Compound  Symmetry  System  lab value  Theory  Remark  Result
Ir$_4$Mn  I4/m, No. 87  (110) surface, 8.5 Å thick  -  PBEsol+SOC  not the ground state  density of electronic states g(E) within roughly 0.2 eV on either side of the Fermi level 1.197 states/eV per atom; largest on-site spin moment 2.963 μB; maximum on-site orbital magnetic moment (absolute value) 0.094 μB
Nb$_3$TiC$_2$P$_2$  P3m1, No. 156  -  -  DFT-LDA  -  density of electronic states g(E) within roughly 0.2 eV on either side of the Fermi level 0.275 states/eV per atom
AuAg4  -  (10-11) film, about 10 Å thick ({733} on the underlying cubic axes)  -  GGA-PBEsol  -  density of electronic states g(E) within roughly 0.2 eV on either side of the Fermi level 0.259 states/eV per atom
CaCu2Al  P63/mmc  (10-10) surface, 10.9 Å film  -  r2SCAN+D3(BJ)-ATM  doubtful  density of electronic states g(E) within roughly 0.2 eV on either side of the Fermi level 0.404 states/eV per atom
CuPd$_2$Pt$_3$  P-3m1, No. 164  -  -  r2SCAN meta-GGA  -  density of electronic states g(E) within roughly 0.2 eV on either side of the Fermi level 1.453 states/eV per atom
InPdU  P-62m, No. 189  -  ordered moment 1.5 μB (for U)  HSE06 hybrid DFT  -  density of electronic states g(E) within roughly 0.2 eV on either side of the Fermi level 0.462 states/eV per atom; spin polarization around the Fermi energy 16.78 %; largest on-site spin moment 2.069 μB
PdNb$_2$  Fmmm, No. 69  (100) surface, 5.4 Å thick  -  vdW-DF2  -  density of electronic states g(E) within roughly 0.2 eV on either side of the Fermi level 0.845 states/eV per atom
InCaF$_6$  Fm-3m, No. 225  -  -  r2SCAN+D3(BJ)  -  density of electronic states g(E) within roughly 0.2 eV on either side of the Fermi level 1.758 states/eV per atom
MoVNb$_2$  F-43m, No. 216  (110) surface, 6.7 Å thick  -  HSE06 hybrid DFT  -  density of electronic states g(E) within roughly 0.2 eV on either side of the Fermi level 0.882 states/eV per atom
HfSrSb$_2$  R-3m, No. 166  (11-20) surface, 6.3 Å thick  -  r2SCAN meta-GGA  -  density of electronic states g(E) within roughly 0.2 eV on either side of the Fermi level 0.839 states/eV per atom
AlHf$_2$B$_6$  P6/mmm, No. 191  (10-10) surface, 9.2 Å thick  -  mBEEF  -  density of electronic states g(E) within roughly 0.2 eV on either side of the Fermi level 0.337 states/eV per atom
Ni$_2$CoTa  I-4m2, No. 119  (100) surface, 5.4 Å thick  -  GGA-PBEsol  -  density of electronic states g(E) within roughly 0.2 eV on either side of the Fermi level 1.342 states/eV per atom
Pt$_2$Rh$_7$  P-31m, No. 162  (0001) surface, 6.6 Å thick  -  GGA-PBEsol  -  density of electronic states g(E) within roughly 0.2 eV on either side of the Fermi level 1.839 states/eV per atom
TaYN$_2$  P6$_3$/mmc, No. 194  -  -  r2SCAN+SOC  -  density of electronic states g(E) within roughly 0.2 eV on either side of the Fermi level 0.023 states/eV per atom
Ta2S3  P21/m  -  -  r2SCAN+SOC  -  density of electronic states g(E) within roughly 0.2 eV on either side of the Fermi level 0.421 states/eV per atom
IrBa$_3$O$_7$  P4/mbm, No. 127  (100) surface, 3.9 Å thick  -  GGA-PBEsol  -  density of electronic states g(E) within roughly 0.2 eV on either side of the Fermi level 0.537 states/eV per atom; spin polarization around the Fermi energy 60.35 %; largest on-site spin moment 0.364 μB
Al$_2$CuNi$_3$  Cmmm, No. 65  (100) surface, 6.9 Å thick  -  MS-B86bl  -  density of electronic states g(E) within roughly 0.2 eV on either side of the Fermi level 0.676 states/eV per atom
PdTi$_2$N  R-3m, No. 166  (11-20) surface, 8.8 Å thick  -  r2SCAN meta-GGA  -  density of electronic states g(E) within roughly 0.2 eV on either side of the Fermi level 0.580 states/eV per atom
TaMoB  Cmcm  (001) surface, 4.7 Å film  -  rev-vdW-DF2  -  density of electronic states g(E) within roughly 0.2 eV on either side of the Fermi level 0.496 states/eV per atom
Y3Pd2  P4/mbm  (100) surface, 11.5 Å film  -  GGA-PBEsol  -  density of electronic states g(E) within roughly 0.2 eV on either side of the Fermi level 0.990 states/eV per atom
Cu$_2$CaGe  P6$_3$/mmc, No. 194  -  -  HSEsol  -  density of electronic states g(E) within roughly 0.2 eV on either side of the Fermi level 0.274 states/eV per atom
Rh$_2$Ca$_2$Sb  C2/c, No. 15  (100) surface, 19.2 Å thick  -  HSE06 hybrid DFT  -  density of electronic states g(E) within roughly 0.2 eV on either side of the Fermi level 0.242 states/eV per atom
WHfSi$_2$C$_4$  P3m1, No. 156  (11-20) surface, 6.4 Å thick  -  r2SCAN meta-GGA  -  density of electronic states g(E) within roughly 0.2 eV on either side of the Fermi level 0.151 states/eV per atom
V  Im-3m, No. 229  (10-10) surface, 11.1 Å thick  -  TM  -  density of electronic states g(E) within roughly 0.2 eV on either side of the Fermi level 1.699 states/eV per atom
In  P63/m  (10-10) surface, 10.1 Å film  -  r2SCAN meta-GGA  -  density of electronic states g(E) within roughly 0.2 eV on either side of the Fermi level 0.391 states/eV per atom
InAg$_3$Mg$_2$  P-3m1, No. 164  -  -  vdW-DF3-opt1  -  density of electronic states g(E) within roughly 0.2 eV on either side of the Fermi level 0.240 states/eV per atom
Pd5Sn  Cmmm  (010) surface, 11.4 Å film  -  r2SCAN+SOC  -  density of electronic states g(E) within roughly 0.2 eV on either side of the Fermi level 0.804 states/eV per atom
Cu$_6$La$_2$P$_3$  P-62m, No. 189  (10-10) surface, 6.2 Å thick  -  r2SCAN+SOC  -  density of electronic states g(E) within roughly 0.2 eV on either side of the Fermi level 0.330 states/eV per atom
Mn$_2$Ca$_2$P$_2$N  C2/m, No. 12  -  -  GGA-PBEsol  -  density of electronic states g(E) within roughly 0.2 eV on either side of the Fermi level 0.557 states/eV per atom; VRH shear modulus G 57.59 GPa; E$_{Hill}$ 145.2 GPa; ν (Hill average) 0.260; longitudinal wave speed c$_L$ in a polycrystal 6.523 km s⁻¹; transverse elastic wave velocity in the polycrystal 3.714 km s⁻¹
GaYb  Pm-3m, No. 221  (110) surface, 7.5 Å thick  -  GGA-PBEsol  doubtful: two programs disagree under PBEsol  density of electronic states g(E) within roughly 0.2 eV on either side of the Fermi level 0.643 states/eV per atom
BaPtIn3  I4mm  -  -  OFR2  -  density of electronic states g(E) within roughly 0.2 eV on either side of the Fermi level 0.502 states/eV per atom
HfZrMoZn  F-43m  -  -  HSE06 hybrid DFT  -  density of electronic states g(E) within roughly 0.2 eV on either side of the Fermi level 0.690 states/eV per atom; avg. Fermi velocity v$_F$ 4.351 10⁵ m/s